BLYP gives neutral V_Ga (site 1 of 2) in defect chalcopyrite Ga2CdSe4 (space group I-4) (supercell of 35 atoms) a max. atomic spin moment ms of 0.277 μB.
optB86b-vdW gives Bi_Ge in ordered Ge0.25Si0.75O2 (space group Immm) (1 of 4 replaced) a max. atomic spin moment ms of 0.224 μB.
r²SCAN+D3(BJ)-ATM predicts that neutral V_C (site 4 of 8) in zirconium tin carbide (ZrSnC2) (space group P3m1) (supercell of 48 atoms) has a max. atomic spin moment ms of 0.104 μB.
HSE06 gives titanium niobium vanadium oxide (Ti2NbVO8) (space group P1) a max. atomic spin moment ms of 1.446 μB.
LDA predicts that manganese cadmium vanadium oxide (MnCdV2O7) (space group C2) has a max. atomic spin moment ms of 4.175 μB.
LDA gives neutral O_i in paraelectric CsH2PO4 (supercell of 32 atoms) (remark: doubtful: the cell's symmetry or starting geometry may have kept it from a lower structure) a max. atomic spin moment ms of 1.616 μB.
PBE gives a sheet of TiCl3 a max. atomic spin moment ms of 0.776 μB.
LDA gives a sheet of ordered Ge0.5Si0.5CrTe3 (space group R3) (layer number N = 1) a max. atomic spin moment ms of 2.734 μB.
r2SCAN gives nickel gallium sulfide (NiGa2S4) (space group P-3m1) (remark: not the ground state) a max. atomic spin moment ms of 1.385 μB.
HSE06 gives spinel Cr2CdS4 a max. atomic spin moment ms of 2.876 μB. Experimentally, it has an ordered moment of 3 μB (normal cubic spinel, single crystal, for Cr, 2 K, SQUID magnetometry).
WC predicts that indium iron oxide (InFe3O6) (space group R3) has a max. atomic spin moment ms of 3.795 μB.
RPBE gives SbNi2AlO6 (space group R3) a max. atomic spin moment ms of 1.528 μB.